Computed values

Crystal & Symmetry & Case & Functional & Atomic volume [A^3/atom] & lab value \\
\hline
cobalt diselenide & C2/m & pressurized to 3 GPa & PET-MAD-S 1.6 (machine-learned potential) & 16.7 & CoSe2 (Pa-3) at ambient pressure: volume = 16.76 Å³/atom (diffraction) \\
corundum-type gallium sesquioxide & - & biaxially strained by +1.2% in the (10-10) plane & HSE06 hybrid DFT & 9.8 & unstrained Ga2O3 (C2/m): volume = 10.44 Å³/atom (273 K, diffraction) \\
LaHg$_2$Zn & Fm-3m & - & DFT (PBEsol) & 23.2 & - \\
wurtzite beryllium monoxide & - & -1.2% [1-100] uniaxial strain & Tersoff (force field) & 7.4 & unstrained BeO (P63mc): volume = 6.90 Å³/atom (diffraction) \\
Sr2LaFe3O9 & P-3m1 & - & r2SCAN meta-GGA & 11.4 & - \\
Sr$_2$PdAl & R3m & - & N12 & 32.8 & - \\
Co$_2$Cu$_2$Ni & P-1 & - & MACE-MPA-0 (machine-learned potential) & 11.3 & - \\
Hf$_4$AgIn$_3$ & I4/mmm & - & PET-OMat-S (machine-learned potential) & 21.1 & - \\
rhombohedral cadmium metastannate & - & -1.2% [1-100] uniaxial strain & r2SCAN meta-GGA & 13.0 & - \\
RuCu4Al5 & C2/m & - & HISS & 14.1 & - \\
W$_2$ReSSe$_5$ & Cm & biaxially strained by +1.5% in the (001) plane & r²SCAN+D3(BJ) & 20.3 & - \\
CsHgScF$_6$ & P312 & - & r2SCAN meta-GGA & 21.0 & - \\
ZnTi$_2$O$_4$ & Fd-3m & biaxially strained by +1% in the (111) plane & GFN1-xTB (tight binding) & 10.2 & - \\
MgZn4Se2Te3 & R3m & +2% uniaxial strain along [11-20] & DFT (PBEsol) & 26.8 & - \\
Pb$_3$Nb$_2$O$_8$ & R-3m & - & MACE-MPA-0 (machine-learned potential) & 17.0 & - \\
Mn$_3$VRh$_4$ & Im-3m & - & r2SCAN meta-GGA & 13.9 & - \\
B$_5$AlP$_5$As & P3m1 & +3% [11-20] uniaxial strain & PET-OMat-S (machine-learned potential) & 13.7 & - \\
CaCrRh$_2$ & P4/mmm & pressurized to 9 GPa & r2SCAN meta-GGA & 15.4 & - \\
Y$_2$ScInN$_4$ & C2 & - & PET-OMat-S (machine-learned potential) & 13.6 & - \\
NiAuCo$_3$In & P-6m2 & - & PET-OMat-S (machine-learned potential) & 13.9 & - \\
FrCs$_3$H$_4$O$_4$ & P1 & P1 ordered phase, 45% dissimilar pairs & r2SCAN meta-GGA & 18.9 & - \\
CoCu$_5$Pd$_3$ & Imm2 & pressurized to 5 GPa & EAM (force field) & 12.4 & - \\
In$_2$Al$_2$As$_3$Sb & Fmm2 & - & HSE03 & 27.1 & - \\
CaTlO$_3$ & Pm-3m & - & SCAN & 14.6 & - \\
CoPt2Ni5 & I4/mmm & +1.5% uniaxial strain along [001] & DFT (PBEsol) & 11.7 & - \\
BaMg$_2$LaFe & P4/mmm & biaxially strained by +2% in the (001) plane & MACE-MPA-0 (machine-learned potential) & 30.1 & - \\
Sr$_4$GaSi$_3$ & Pmm2 & - & r2SCAN meta-GGA & 28.6 & - \\
YAgCuCd & F-43m & - & DFT (PBEsol) & 18.9 & - \\
Pb$_4$HgSe$_5$ & I4/mmm & - & r2SCAN meta-GGA & 28.6 & - \\
ZnY$_2$GeN$_4$ & I-42m & - & HSE06 hybrid DFT & 14.7 & - \\
Al$_6$N$_5$As & R3 & biaxially strained by +0.5% in the (0001) plane & SevenNet-l3i5 (machine-learned potential) & 12.3 & - \\
La$_8$P$_4$Se$_2$S & C2/m & -1.6% [010] uniaxial strain & r2SCAN meta-GGA & 28.9 & - \\